First-principles data

formula & space group & system & functional & remark & result & measured \\
\hline
HfSn₃O₈ & Pmmm & Fe-on-Sn substitution (site 2 of 3), 1 out of 6 & DFT (r2SCAN) & - & a 3.167 Å; b 6.695 Å; c lattice constant 6.730 Å; average bond length at the dopant site (6 nearest neighbors) 1.947 Å; relative change in volume per atom -2.734 % & - \\
C15 HfW₂ & - & Re-on-W substitution, 1 out of 16 & DFT (r2SCAN) & - & a 7.574 Å; average bond length at the dopant site (6 nearest neighbors) 2.666 Å; relative change in volume per atom -0.465 % & - \\
Cd₂As₃I & C2/c & - & DFT (PBEsol) & - & a 8.410 Å; b 9.568 Å; c lattice constant 7.956 Å & a = 8.436, b = 9.594, c = 7.952 Å (diffraction structure refinement, on the paper's own axes) \\
BaCaW2O8 & I-4 & Sr substituting for Ca, 1 in 4 & DFT (r2SCAN) & - & a 5.488 Å; c lattice constant 12.07 Å; average bond length at the dopant site (8 nearest neighbors) 2.636 Å; relative change in volume per atom 1.360 % & - \\
InAlB2P4 & R3m & - & DFT (r2SCAN) & - & a 3.602 Å; c lattice constant 36.42 Å & - \\
SnSi₂Ge₃ & P3m1 & - & DFT (PBEsol) & - & a 4.065 Å; c lattice constant 9.960 Å & - \\
graphite (carbon) & P6₃/mmc & - & rev-vdW-DF2 & - & a 2.466 Å; c lattice constant 6.582 Å & a = 2.46, c = 6.73 Å (graphite) \\
In₂PO₅ & P1̄ & As-on-O substitution (site 1 of 5), 1 out of 20 & DFT (PBEsol) & - & a 5.375 Å; b 6.432 Å; c lattice constant 6.965 Å; ⟨dNN⟩ at the dopant site 2.229 Å; relative change in volume per atom 6.117 % & - \\
Zr₂TiS₃Se₃ & P3m1 & Bi-on-Zr substitution (site 2 of 2), 1 out of 8 & PBE+D3(BJ) & - & a 3.651 Å; c lattice constant 17.32 Å; average bond length at the dopant site (6 nearest neighbors) 2.760 Å; relative change in volume per atom 1.286 % & - \\
Fe₃Co₂Pt & P2/m & - & DFT (PBE) & - & a 3.949 Å; b 3.252 Å; c lattice constant 6.159 Å; crystal density 10.65 g/cm3; nearest-neighbor distance averaged over all atoms 2.496 Å; average bond length from Pt to its 14 closest atoms 2.730 Å & - \\
fcc nickel & - & - & DFT (PBE) & - & a 3.518 Å & a = 3.52 Å (cubic, 300 K) \\
β-tin silicon & I4₁/amd & Ga on a lattice site, 1 out of 32 & DFT (PBE) & - & a 4.806 Å; c lattice constant 2.683 Å; average bond length at the dopant site (6 nearest neighbors) 2.645 Å; relative change in volume per atom 0.925 % & - \\
InGa5P6 & P1 & - & DFT (r2SCAN) & - & a 3.906 Å; b 6.780 Å; c lattice constant 10.34 Å & - \\
Y₂LuScO₆ & R3 & - & DFT (PBE) & - & a 5.655 Å; c lattice constant 14.78 Å & - \\
Cu₂InGaTe₄ & I4̄ & - & DFT (PBEsol) & - & a 6.077 Å; c lattice constant 12.18 Å & - \\
TaNb₂N₃ & P6̄m2 & P-on-N substitution (next to 6 Nb), 1 out of 12 & DFT (PBEsol) & - & a 2.969 Å; c lattice constant 8.700 Å; average bond length at the dopant site (6 nearest neighbors) 2.336 Å; relative change in volume per atom 3.932 % & - \\
AuSn2 & Pbca & - & DFT (PBE) & - & a 7.048 Å; b 7.159 Å; c lattice constant 12.11 Å; crystal density 9.443 g/cm3; nearest-neighbor distance averaged over all atoms 2.790 Å; shortest interatomic contact 2.787 Å & a = 6.909, b = 7.037, c = 11.789 Å (diffraction, on the paper's own axes), density 10.07 g/cm³ (ε, orthorhombic) \\
Mg₃Ni₂₀B₆ & Fm3̄m & - & DFT (PBEsol) & - & a 10.45 Å & a = 10.569 Å (diffraction) \\
Al₄TeSeS₂ & Pm & - & DFT (PBEsol) & - & a 5.779 Å; b 3.792 Å; c lattice constant 9.458 Å; crystal density 3.034 g/cm3; nearest-neighbor distance averaged over all atoms 2.364 Å; average bond length from Al to its 4 closest atoms 2.467 Å & - \\
Sb₂Se₂Te & R3̄m & - & PBE+D3(BJ) & - & a 4.102 Å; c lattice constant 28.56 Å; crystal density 6.333 g/cm3; nearest-neighbor distance averaged over all atoms 2.876 Å; average interlayer spacing 9.519 Å & a = 4.115 Å (tetradymite type) \\
HfTiSi4 & C2/m & - & DFT (PBE) & - & a 14.10 Å; b 3.619 Å; c lattice constant 7.247 Å; crystal density 6.084 g/cm3; nearest-neighbor distance averaged over all atoms 2.525 Å; lattice parameter β (conventional cell) 90.08 deg & - \\
zinc-blende GaN & F-43m & - & DFT (PBEsol) & - & a 4.498 Å; crystal density 6.111 g/cm3; nearest-neighbor distance averaged over all atoms 1.948 Å; average bond length from N to its 4 closest atoms 1.948 Å & a = 4.5 Å (cubic), density 6.095 g/cm³ (zincblende) \\
ditantalum silicide (Ta₂Si) & Fm3̄m & B-on-Si substitution, 1 out of 8 & DFT (PBE) & - & a 6.000 Å; average bond length at the dopant site (8 nearest neighbors) 2.480 Å; relative change in volume per atom -2.310 % & - \\
Li₂MnCoAs₂ & P4̄m2 & - & DFT (PBE) & doubtful & a 3.808 Å; c lattice constant 6.227 Å; crystal density 5.106 g/cm3; nearest-neighbor distance averaged over all atoms 2.493 Å; shortest interatomic contact 2.395 Å & - \\
cubic cadmium selenide & F4̄3m & Cu-on-Cd substitution, 1 out of 16 & DFT (r2SCAN) & - & a 6.098 Å; average bond length at the dopant site (4 nearest neighbors) 2.428 Å; relative change in volume per atom -2.184 % & - \\
HfZrO4 & Cmmm & Ga substituting for Zr, 12.5% Ga & DFT (PBE) & - & a 6.891 Å; b 6.896 Å; c lattice constant 3.239 Å; average bond length at the dopant site (6 nearest neighbors) 2.055 Å; relative change in volume per atom -0.908 % & - \\
BiIn₂SbTe₆ & Cm & - & PBE+D3(BJ) & - & a 7.463 Å; b 4.306 Å; c lattice constant 19.68 Å & - \\
Li₂BaSrF₆ & P4/mmm & - & DFT (PBEsol) & - & a 3.895 Å; c lattice constant 7.787 Å & - \\
CdIn & Cmmm & - & DFT (PBE) & - & a 4.451 Å; b 14.08 Å; c lattice constant 4.785 Å; crystal density 7.552 g/cm3; nearest-neighbor distance averaged over all atoms 3.212 Å; shortest interatomic contact 3.183 Å & - \\
C15 HfNi2 & Fd-3m & - & DFT (PBE) & - & a 6.921 Å & a = 6.906 Å (diffraction) \\
MgZnSe₂ & R3m & Sb-on-Mg substitution, 1 out of 7 & DFT (PBE) & - & a 4.148 Å; c lattice constant 20.84 Å; average bond length at the dopant site (4 nearest neighbors) 2.846 Å; relative change in volume per atom 2.431 % & - \\
lithium gallium selenide (LiGaSe₂) & R3m & - & DFT (PBE) & - & a 4.055 Å; c lattice constant 20.38 Å; crystal density 4.027 g/cm3; nearest-neighbor distance averaged over all atoms 2.411 Å; shortest interatomic contact 2.316 Å & LiGaSe2 (Pna21): density 4.24 g/cm³ (single crystal, calculated from X-ray cell) \\